We ran DFT-LDA on the Mg-Y-Pt-Cu compound Mg3Y3PtCu2 [P-62m] and found that its average DOS within approximately ±0.2 eV of the Fermi level is 0.978 states/eV per atom. When the Pt-In compound Pt3In [I4/mmm] (+2.4% uniaxial strain parallel to [110]) is calculated with HSE06 hybrid DFT, the average DOS within approximately ±0.2 eV of the Fermi level is 0.498 states/eV per atom, the Fermi velocity averaged over the Fermi surface is 5.238 10⁵ m/s, the strain energy is 1.952 meV atom⁻¹ and the tension-positive uniaxial stress is 1.606 GPa. When MnK2Cl4Br2 [I4/mmm] (-1.2% uniaxial strain parallel to [001]) is calculated with HSE06 hybrid DFT, the largest single-site spin moment (m_max) is 3.127 Bohr magnetons. When AlBN2 [P3m1] is calculated with RPA@r²SCAN (remark: doubtful: it includes the strain energy of another functional's geometry), the ΔHf is -1.05 eV atom⁻¹. We ran HSE06+D3(BJ) on the tantalum sulfide TaS2 [P-6m2] and found that its calculated band gap Eg is 0.00 eV. When Al2B4PAs5 [Cm] is calculated with r²SCAN0, the calculated band gap Eg is 1.97 eV. When AgPO3 [R-3] is calculated with DFT-LDA, the G_VRH is 61.12 GPa, the Hill-averaged Young's modulus is 164.1 GPa, the C11 is 369.2 GPa, the C12 is 141.1 GPa and the C13 is 83.43 GPa. When the hafnium platinum sulfide HfPtS4 [P1] (P = 3 GPa) is calculated with r²SCAN0, the calculated band gap Eg is 2.27 eV. We ran TPSS on Hg2Sn2S3Te [P4mm] and found that its mean atomic volume is 25.4 Å3/atom. We ran DFT (PBEsol) on MgCdSe2 [P3m1] (remark: doubtful) and found that its ε∞ (isotropic average) is 5.952 and its orientationally averaged refractive index in the long-wavelength limit is 2.440. When LuAuSnS3 [Cmcm] is calculated with r2SCAN meta-GGA, the electron effective mass m* is 0.37 m_0. When Sb2RuFeO6 [Cm] (-4.5% strain along [100], no Poisson relaxation) is calculated with DFT (PBEsol), the net magnetic moment μ is 0.41 μB per atom. We ran DFT-LDA on Al2CuCoAg2Ti2 [P-4m2] and found that its lowest optical phonon frequency at Γ (imaginary shown as negative) is 46.35 cm-1. When SbF3 [Ama2] is calculated with r²SCAN+rVV10 (remark: doubtful: it relaxed to a cell whose proportions differ from the given one's by over 8%), the mean atomic volume is 15.0 Å3/atom. In the lab, it shows a volume of 16.76 Å³/atom (diffraction). We ran r2SCAN meta-GGA on the strontium titanium nickel arsenide SrTiNiAs2 [I-4m2] and found that its bulk elastic modulus is 71 GPa. When Cd2Mg2SSe3 [P3m1] is calculated with DFT (PBEsol) (remark: without LO-TO splitting), the highest phonon wavenumber at q = 0 (without LO–TO splitting) is 351 cm-1.